Simulation summary

Task: estimate the vdW-DF-C09 result for CrAu$_4$ (space group C2/m) (+4.5% equibiaxial strain in (001), other strain components zero).
Answer: net spin moment 0.0 Bohr magnetons per atom

Q: What does r²SCANh give for lithium iron(III) oxide (space group P2/c)?
A: The net spin moment is 0.0 Bohr magnetons per atom.

Q: What does DFT-PBEsol give for CaHgNi$_4$ (space group F$\bar{4}$3m)?
A: The net spin moment is 0.0 Bohr magnetons per atom.

Q: What does DFT-r2SCAN give for SnGeMnTe4 (space group Cm)?
A: The net spin moment is 0.6 Bohr magnetons per atom.

Q: What does mBEEF give for gamma′-tetranickel nitride?
A: The net spin moment is 0.4 Bohr magnetons per atom.

Task: estimate the PBEsol+SOC result for PtNi$_5$ (space group P$\bar{6}$m2).
Answer: net spin moment 0.6 Bohr magnetons per atom

Task: estimate the DFT-HSE06 result for Co2B (space group I4/mcm) (at 8 GPa).
Answer: net spin moment 1.0 Bohr magnetons per atom
When Co2B (I4/mcm) at ambient pressure is measured, the saturation moment per atom is 0.507 μB (printed per 3d atom).

Q: What does DFT-HSE06 give for Nb$_3$Fe$_3$Ni$_3$In$_2$Ga (space group Imm2) (remark: doubtful: the cell isn't fully relaxed)?
A: The net spin moment is 0.6 Bohr magnetons per atom.

Q: What does PBEsol+SOC give for Ti3Zn2Ge (space group P4/mmm)?
A: The net spin moment is 0.1 Bohr magnetons per atom.

Q: What does MS1 give for MnIr$_3$ (space group P2/m)?
A: The net spin moment is 0.0 Bohr magnetons per atom.

Q: What does OFR2 give for Mn2RuSi (space group F-43m) (remark: doubtful)?
A: The net spin moment is 0.5 Bohr magnetons per atom.

Q: What does LAK give for CaCoMnGe$_2$ (space group I$\bar{4}$m2) (remark: doubtful: the run may have ended in a false, metastable or unconverged electronic or spin state)?
A: The net spin moment is 1.0 Bohr magnetons per atom.

Task: estimate the PBEsol+SOC result for ScNbFe4 (space group F-43m).
Answer: net spin moment 1.0 Bohr magnetons per atom
As measured, Sc0.5Nb0.5Fe2 (alloy, P63/mmc) has a saturation moment per atom of 0.1433 μB (4 K, magnetometry).

Q: What does r²SCAN+SOC give for CoPt3 (space group Pm-3m) (remark: doubtful: the run may have ended in a false, metastable or unconverged electronic or spin state)?
A: The net spin moment is 0.8 Bohr magnetons per atom.
Measurements on it find a saturation moment per atom of 0.7 μB.

Task: estimate the optB88-vdW result for Fe$_3$PtNi$_2$ (space group Cmmm).
Answer: net spin moment 1.6 Bohr magnetons per atom

Task: estimate the optB88-vdW+SOC result for LiRuF$_6$ (space group P312).
Answer: net spin moment 0.4 Bohr magnetons per atom

Q: What does DFT-PBEsol give for MnFe$_5$ (space group F$\bar{4}$3m) (pressure: 5 GPa)?
A: The net spin moment is 2.2 Bohr magnetons per atom.

Task: estimate the WC result for CuGeF$_6$ (space group P$\bar{1}$) (-1.5% equibiaxial strain in (001), other strain components zero).
Answer: net spin moment 0.1 Bohr magnetons per atom

Q: What does AM05 give for Fe7Ga (space group I4/mmm) (+1.5% biaxial strain in the (110) plane)?
A: The net spin moment is 2.1 Bohr magnetons per atom.

Q: What does DFT-PBEsol give for Co2NiMgN (space group P4/mmm)?
A: The net spin moment is 0.2 Bohr magnetons per atom.

Q: What does AM05 give for Zr2CrN (space group P-3m1)?
A: The net spin moment is 0.0 Bohr magnetons per atom.

Q: What does HISS give for YZrCu$_2$ (space group Fm$\bar{3}$m) (remark: doubtful)?
A: The net spin moment is 0.4 Bohr magnetons per atom.

Q: What does SOGGA give for MnGa (space group P2$_1$3) (pressure: 15 GPa)?
A: The net spin moment is 0.8 Bohr magnetons per atom.

Task: estimate the LAK result for FeIn (space group P6/mmm).
Answer: net spin moment 1.2 Bohr magnetons per atom